{"formula": "InBAsSb", "sg": "R3m", "case": "at 3 GPa", "xc": "GGA-PBEsol", "N(E) within ~0.2 eV of E_F [states/eV per atom]": 0.331, "mean carrier speed at the Fermi energy [10⁵ m/s]": 9.339}
{"formula": "ordered Ta0.4Nb0.6C", "sg": "P-6m2", "xc": "GGA-PBE", "N(E) within ~0.2 eV of E_F [states/eV per atom]": 0.793}
{"formula": "LiIn", "sg": "Fd-3m", "xc": "RPBE", "N(E) within ~0.2 eV of E_F [states/eV per atom]": 0.216, "mean carrier speed at the Fermi energy [10⁵ m/s]": 6.514}
{"formula": "ordered TaW0.5Mo0.5P2", "sg": "Pmm2", "case": "-0.5% uniaxial strain parallel to [100]", "xc": "GGA-PBEsol", "N(E) within ~0.2 eV of E_F [states/eV per atom]": 0.427, "ΔE vs. the undeformed cell [meV atom⁻¹]": 0.289, "longitudinal stress in uniaxial tension (+) or compression (−) [GPa]": -1.229}
{"formula": "VTaTiSi6", "sg": "P2", "xc": "DFT-LDA", "N(E) within ~0.2 eV of E_F [states/eV per atom]": 0.293}
{"formula": "RuFe7", "sg": "P-6m2", "case": "at 16 GPa", "xc": "rev-vdW-DF2", "N(E) within ~0.2 eV of E_F [states/eV per atom]": 1.098}
{"formula": "Ta3Hf", "sg": "Cmmm", "case": "+1.5% uniaxial strain parallel to [001]", "xc": "GGA-PBEsol", "N(E) within ~0.2 eV of E_F [states/eV per atom]": 1.485, "ΔE vs. the undeformed cell [meV atom⁻¹]": 2.080, "longitudinal stress in uniaxial tension (+) or compression (−) [GPa]": 2.594}
{"formula": "Nb2Ti3C2N3", "sg": "Imm2", "case": "(001) plane strained biaxially by -2.25%, remaining dimensions unchanged", "xc": "r²SCAN", "N(E) within ~0.2 eV of E_F [states/eV per atom]": 0.377, "ΔE vs. the undeformed cell [meV atom⁻¹]": 24.96, "⟨σ_∥⟩ (tension positive) [GPa]": -17.79}
{"formula": "alpha-Co", "case": "(0001) plane strained biaxially by +1.6%, remaining dimensions unchanged", "xc": "GGA-PBE", "N(E) within ~0.2 eV of E_F [states/eV per atom]": 0.901, "mean carrier speed at the Fermi energy [10⁵ m/s]": 3.265, "spin polarisation near the Fermi level [%]": -65.49, "maximum local spin moment [μ_B]": 1.701, "⟨σ_∥⟩ (tension positive) [GPa]": 7.403, "observed": "unstrained Co (P63/mmc): ordered moment = 1.71 μB (powder, for Co)"}
{"formula": "SnPt", "sg": "P6_3/mmc", "case": "using the AuSn cell parameters", "xc": "revPBE", "N(E) within ~0.2 eV of E_F [states/eV per atom]": 0.511, "mean carrier speed at the Fermi energy [10⁵ m/s]": 7.646}
{"formula": "TlZnScC2", "sg": "P-4m2", "case": "using the ScZnInC2 cell parameters", "xc": "WC", "remark": "doubtful", "N(E) within ~0.2 eV of E_F [states/eV per atom]": 0.166}
{"formula": "FePd", "sg": "R-3m", "xc": "GGA-PBE", "N(E) within ~0.2 eV of E_F [states/eV per atom]": 0.829, "mean carrier speed at the Fermi energy [10⁵ m/s]": 3.958, "spin polarisation near the Fermi level [%]": -67.29, "maximum local spin moment [μ_B]": 2.926, "observed": "FePd (P4/mmm): ordered moment = 2.9 μB (for Fe, neutron diffraction)"}
{"formula": "Bh-ordered PtCo", "case": "at 2 GPa", "xc": "LAK", "N(E) within ~0.2 eV of E_F [states/eV per atom]": 0.786, "mean carrier speed at the Fermi energy [10⁵ m/s]": 4.485, "spin polarisation near the Fermi level [%]": -66.74, "maximum local spin moment [μ_B]": 2.144, "observed": "PtCo (P4/mmm): ordered moment = 1.7 μB (for Co, on a powder)"}
{"formula": "Al3Cu", "sg": "R-3m", "xc": "GGA-PBE", "remark": "doubtful", "N(E) within ~0.2 eV of E_F [states/eV per atom]": 0.360}
{"formula": "TaFePb2O6", "sg": "P4/mmm", "xc": "WC", "remark": "not the ground state", "N(E) within ~0.2 eV of E_F [states/eV per atom]": 0.271, "spin polarisation near the Fermi level [%]": -51.09, "maximum local spin moment [μ_B]": 3.410, "observed": "TaFePb2O6 (alloy, R3m): ordered moment = 3.08 μB (for Fe, 10 K, neutron powder diffraction)"}
{"formula": "beta-tin-type InSb", "sg": "I-4m2", "xc": "PBE+D3(BJ)", "N(E) within ~0.2 eV of E_F [states/eV per atom]": 0.409, "mean carrier speed at the Fermi energy [10⁵ m/s]": 11.93}
{"formula": "TiZrHfN3", "sg": "P3m1", "xc": "GGA-PBE", "N(E) within ~0.2 eV of E_F [states/eV per atom]": 0.357, "Drude plasma energy ħω_p averaged over directions [eV]": 6.774, "basal-plane Drude plasma energy ħω_p [eV]": 6.792, "intraband plasma energy for polarisation parallel to the c axis [eV]": 6.739, "direction-averaged resistivity scaling figure of merit (ρ_0λ) [10⁻¹⁶ Ω m²]": 8.314, "in-plane ρλ product [10⁻¹⁶ Ω m²]": 7.968}
{"formula": "ordered Sn0.5Ge0.5", "sg": "F-43m", "case": "(001) biaxial strain, ε = +1.5%", "xc": "GGA-PBEsol", "N(E) within ~0.2 eV of E_F [states/eV per atom]": 0.053, "ΔE vs. the undeformed cell [meV atom⁻¹]": 3.113, "⟨σ_∥⟩ (tension positive) [GPa]": 1.188}
{"formula": "SnNi2Ru", "sg": "Fm-3m", "xc": "GGA-PBE", "N(E) within ~0.2 eV of E_F [states/eV per atom]": 1.302, "mean carrier speed at the Fermi energy [10⁵ m/s]": 1.539}
{"formula": "ordered W0.5Mo0.5OS", "sg": "P-6m2", "xc": "vdW-DF2", "N(E) within ~0.2 eV of E_F [states/eV per atom]": 0.170, "Hill-averaged shear modulus G_H [GPa]": 30.66, "isotropic Young's modulus in the Voigt–Reuss–Hill (VRH) scheme [GPa]": 80.09, "elastic stiffness c11 [GPa]": 266.8, "elastic stiffness c12 [GPa]": 76.37, "elastic stiffness c13 [GPa]": 13.45}
{"formula": "TiLa2Ca", "sg": "P-3m1", "xc": "optB88-vdW", "N(E) within ~0.2 eV of E_F [states/eV per atom]": 1.503, "mean carrier speed at the Fermi energy [10⁵ m/s]": 2.197}
{"formula": "GeZrN2", "sg": "P-6m2", "xc": "GGA-PBE", "remark": "doubtful", "N(E) within ~0.2 eV of E_F [states/eV per atom]": 0.262, "mean carrier speed at the Fermi energy [10⁵ m/s]": 2.562}
{"formula": "ZrPtSb2Br2", "sg": "Pm", "xc": "rev-vdW-DF2", "N(E) within ~0.2 eV of E_F [states/eV per atom]": 0.407}
{"formula": "ordered RuNiGe0.5Si0.5", "sg": "P-6m2", "xc": "GGA-PBE", "N(E) within ~0.2 eV of E_F [states/eV per atom]": 0.788}